Simulation summary

crystal	space group	system	expt.	theory	result
SrTiH4	R-3m, no. 166	external pressure of 8 GPa	-	r²SCAN	lattice constant a 3.387 Å; lattice constant c 17.61 Å; density 3.973 g/cm³; mean distance to the nearest neighbour 1.953 Å; shortest distance from H to its first shell of neighbours 1.817 Å; longest distance from H to its first shell of neighbours 2.480 Å
Y6AsBi3Sb2	C2, no. 5	ε_[100] = +1.5%, uniaxial	-	r²SCAN	lattice constant a 7.718 Å; lattice constant b 13.11 Å; lattice constant c 7.561 Å; density 6.814 g/cm³; mean distance to the nearest neighbour 3.041 Å; shortest distance from Sb to its first shell of neighbours 3.088 Å
ordered PbSn3Se3.5S0.5	Cm, no. 8	biaxially strained by -1% in the (010) plane	-	r2SCAN+rVV10	lattice constant a 12.56 Å; lattice constant b 8.520 Å; lattice constant c 8.538 Å; density 6.681 g/cm³; mean distance to the nearest neighbour 2.720 Å; shortest distance from Se to its first shell of neighbours 2.672 Å
C4H5BrN2O	P-1	-2% biaxial strain in the (001) plane	-	HSE06+D3	lattice constant a 6.015 Å; lattice constant b 6.902 Å; lattice constant c 7.774 Å; density 2.033 g/cm³; mean distance to the nearest neighbour 1.224 Å; shortest distance from C to its first shell of neighbours 1.087 Å
Mg2Sc2O5	P63/mmc, no. 194	ε_[1-100] = -1.5%, uniaxial	-	HSE06	lattice constant a 3.324 Å; lattice constant c 22.62 Å; density 3.313 g/cm³; mean distance to the nearest neighbour 1.990 Å; shortest distance from Sc to its first shell of neighbours 1.930 Å; longest distance from Sc to its first shell of neighbours 2.190 Å
ordered CdS0.5Te0.5	I-42d, no. 122	-	-	r²SCAN	lattice constant a 6.224 Å; lattice constant c 12.40 Å; density 5.315 g/cm³; mean distance to the nearest neighbour 2.633 Å
FeCuSi	Cmcm, no. 63	external pressure of 8 GPa	-	PBEsol	lattice constant a 3.884 Å; lattice constant b 6.731 Å; lattice constant c 4.906 Å; density 7.637 g/cm³; mean distance to the nearest neighbour 2.312 Å; shortest distance from Fe to its first shell of neighbours 2.453 Å
SrLaAgSe3	C2/m	-	-	HSE06	lattice constant a 18.82 Å; lattice constant b 4.248 Å; lattice constant c 8.720 Å; density 5.611 g/cm³; mean distance to the nearest neighbour 2.889 Å; β of the conventional cell 104.1 °
scandium oxyiodide	C2/m, no. 12	biaxially strained by -3% in the (100) plane	ScOI (C2/m): a = 19.333, b = 3.861, c = 7.224 Å (on the paper's own axes)	HSE06+D3	lattice constant a 20.01 Å; lattice constant b 3.737 Å; lattice constant c 6.981 Å; density 4.792 g/cm³; mean distance to the nearest neighbour 2.380 Å; shortest distance from I to its first shell of neighbours 2.880 Å
Mn3Ni5	Cmmm, no. 65	-	-	PBEsol	lattice constant a 6.674 Å; lattice constant b 7.320 Å; lattice constant c 3.698 Å; density 8.424 g/cm³; mean distance to the nearest neighbour 2.445 Å; shortest distance from Ni to its first shell of neighbours 2.418 Å
ordered Mg0.5Cd0.5S	Pmc21, no. 26	-	-	HSE06	lattice constant a 4.099 Å; lattice constant b 7.077 Å; lattice constant c 6.632 Å; density 3.467 g/cm³; mean distance to the nearest neighbour 2.473 Å
Pt6Ga8Si	R-3, no. 148	-	-	r²SCAN	lattice constant a 7.278 Å; lattice constant c 15.94 Å; density 11.97 g/cm³; mean distance to the nearest neighbour 2.528 Å
Ru5Pt4	I4/mmm, no. 139	ε_[110] = +1%, uniaxial	-	r²SCAN	lattice constant a 8.210 Å; lattice constant c 3.825 Å; density 16.56 g/cm³; mean distance to the nearest neighbour 2.654 Å; shortest distance from Pt to its first shell of neighbours 2.665 Å; longest distance from Pt to its first shell of neighbours 2.879 Å
ordered GaTe0.125Se0.5S0.375	P3m1, no. 156	external pressure of 4 GPa	-	HSE06+D3	lattice constant a 3.661 Å; lattice constant c 30.34 Å; density 5.175 g/cm³; mean distance to the nearest neighbour 2.394 Å; shortest distance from S to its first shell of neighbours 2.341 Å; longest distance from S to its first shell of neighbours 2.342 Å
InBi4Se7	P-3m1	-1% biaxial strain in the (0001) plane	-	r2SCAN+D3(BJ)	lattice constant a 4.107 Å; lattice constant c 23.09 Å; density 7.401 g/cm³; mean distance to the nearest neighbour 2.872 Å; shortest distance from Bi to its first shell of neighbours 2.838 Å; longest distance from Bi to its first shell of neighbours 3.103 Å
C10H10AuN2S8	P-1	-	a = 7.506, b = 7.918, c = 15.184 Å (single crystal, 150 K, single-crystal X-ray diffraction, on the paper's own axes)	r2SCAN+D3(BJ)	lattice constant a 7.534 Å; lattice constant b 7.899 Å; lattice constant c 15.04 Å; density 2.491 g/cm³; mean distance to the nearest neighbour 1.358 Å
Ca2Ir4InGe3	P-4m2, no. 115	ε_[001] = -2.4%, uniaxial	-	r²SCAN	lattice constant a 4.250 Å; lattice constant c 10.30 Å; density 10.55 g/cm³; mean distance to the nearest neighbour 2.617 Å; shortest distance from Ca to its first shell of neighbours 3.227 Å; longest distance from Ca to its first shell of neighbours 3.404 Å
K4CdZnSn2	C2/m	C2/m order with 100% unlike pairs	-	r²SCAN	lattice constant a 8.433 Å; lattice constant b 10.88 Å; lattice constant c 6.388 Å; density 3.240 g/cm³; mean distance to the nearest neighbour 3.172 Å
Sc6CrIr5	Immm, no. 71	-	-	r²SCAN	lattice constant a 4.564 Å; lattice constant b 6.497 Å; lattice constant c 13.72 Å; density 10.47 g/cm³; mean distance to the nearest neighbour 2.786 Å; shortest distance from Ir to its first shell of neighbours 2.773 Å
In3AsSb2	P-3m1, no. 164	ordering with P-3m1 symmetry, 33% of pairs unlike	-	r²SCAN	lattice constant a 4.166 Å; lattice constant c 10.57 Å; density 6.928 g/cm³; mean distance to the nearest neighbour 2.939 Å
ordered Ta0.5Nb0.5N	P-3m1, no. 164	biaxially strained by +0.75% in the (11-20) plane	-	r²SCAN	lattice constant a 2.931 Å; lattice constant c 5.912 Å; density 11.47 g/cm³; mean distance to the nearest neighbour 2.230 Å; shortest distance from Nb to its first shell of neighbours 2.263 Å; longest distance from Nb to its first shell of neighbours 2.268 Å
RbLaS2	R-3m, no. 166	-	a = 4.292, c = 22.89 Å (α-NaFeO2 type, X-ray diffraction)	HSE06	lattice constant a 4.303 Å; lattice constant c 23.01 Å; density 3.894 g/cm³; mean distance to the nearest neighbour 3.033 Å
ordered Mg0.25Hg0.25Zn0.5Te0.25Se0.75	Cm, no. 8	biaxially strained by +1.5% in the (001) plane	-	HSE06	lattice constant a 8.523 Å; lattice constant b 8.580 Å; lattice constant c 7.304 Å; density 5.509 g/cm³; mean distance to the nearest neighbour 2.551 Å; shortest distance from Mg to its first shell of neighbours 2.574 Å
TiNbSe	P4/nmm	-	-	r2SCAN+D3(BJ)	lattice constant a 3.349 Å; lattice constant c 9.750 Å; density 6.676 g/cm³; mean distance to the nearest neighbour 2.644 Å
Hf4Mn	Ibam	-	-	PBEsol	lattice constant a 5.781 Å; lattice constant b 12.64 Å; lattice constant c 5.338 Å; density 13.10 g/cm³; mean distance to the nearest neighbour 2.635 Å; shortest distance from Hf to its first shell of neighbours 2.559 Å
C14H4S12	P21	-	-	HSE06+D3	lattice constant a 6.482 Å; lattice constant b 18.22 Å; lattice constant c 9.023 Å; density 1.840 g/cm³; mean distance to the nearest neighbour 1.432 Å; β of the conventional cell 109.4 °
Pb3ZrTi2O9	Pm, no. 6	ε_[001] = +0.8%, uniaxial	-	r²SCAN	lattice constant a 5.824 Å; lattice constant b 3.972 Å; lattice constant c 9.055 Å; density 7.810 g/cm³; mean distance to the nearest neighbour 2.025 Å; shortest distance from Zr to its first shell of neighbours 1.966 Å
RbYbS2	P63/mmc, no. 194	-	-	PBEsol	lattice constant a 3.943 Å; lattice constant c 15.10 Å; density 5.272 g/cm³; mean distance to the nearest neighbour 2.836 Å
barium nickelate	P63mc, no. 186	-	a = 5.631, c = 4.808 Å (diffraction)	PBEsol	lattice constant a 5.607 Å; lattice constant c 4.790 Å; density 6.213 g/cm³; mean distance to the nearest neighbour 2.058 Å; shortest distance from Ni to its first shell of neighbours 1.869 Å; longest distance from Ni to its first shell of neighbours 1.872 Å
Zn2SnSiP4	I-4	-	-	r²SCAN	lattice constant a 5.511 Å; lattice constant c 10.90 Å; density 4.026 g/cm³; mean distance to the nearest neighbour 2.323 Å
Nb3Al	P4/mmm	-	Nb3Al (A15, Pm-3n): density 7.3 g/cm³	r²SCAN	lattice constant a 3.394 Å; lattice constant c 6.048 Å; density 7.288 g/cm³; mean distance to the nearest neighbour 2.832 Å; shortest distance from Nb to its first shell of neighbours 2.827 Å; longest distance from Nb to its first shell of neighbours 3.394 Å
Sr6TeS4Se	C2/m, no. 12	external pressure of 0.5 GPa	-	HSE06	lattice constant a 7.569 Å; lattice constant b 13.10 Å; lattice constant c 7.565 Å; density 4.051 g/cm³; mean distance to the nearest neighbour 3.004 Å; shortest distance from S to its first shell of neighbours 2.965 Å